| crystal | space group | case | experiment | functional | remark | highest-frequency Γ mode without LO–TO splitting [cm⁻¹] |
|---|---|---|---|---|---|---|
| zinc-blende CuCl | - | (110) plane strained biaxially by +1.5%, remaining dimensions unchanged | unstrained CuCl (F-43m): highest zone-centre phonon 173 cm⁻¹ (single crystal, 80 K, Raman) | PBE+D3(BJ) | without LO-TO splitting | 151 |
| Al2O3 | R3m | +2.4% uniaxial strain along [0001] | unstrained Al2O3 (corundum, R-3c): highest zone-centre phonon 751 cm⁻¹ (ceramic, Raman backscattering) | PET-MAD-S 1.6+D3(BJ) (machine-learned potential) | without LO-TO splitting | 890 |
| cubic Al1 Ir3 | Pm-3m | in the Ir3In lattice | - | AM05 | without LO-TO splitting | 210 |
| B2 CoAl | Pm-3m | at 15 GPa | - | LDA | without LO-TO splitting | 387 |
| zinc-blende CdTe | - | (001) plane strained biaxially by -3%, remaining dimensions unchanged | unstrained CdTe (F-43m): highest zone-centre phonon 141 cm⁻¹ (Raman scattering) | Stillinger-Weber (force field) | without LO-TO splitting | 216 |
| hexagonal Mg1 Se2 Zn1 | P63mc | biaxial ε∥ = +3.6%, (0001) plane | - | PBE | without LO-TO splitting | 298 |
| orthorhombic O4 Si1 Ti1 | Cmmm | biaxial ε∥ = +0.75%, (001) plane | - | PBEsol | without LO-TO splitting | 834 |
| α-Ti | P63/mmc | - | - | PBEsol | without LO-TO splitting | 194 |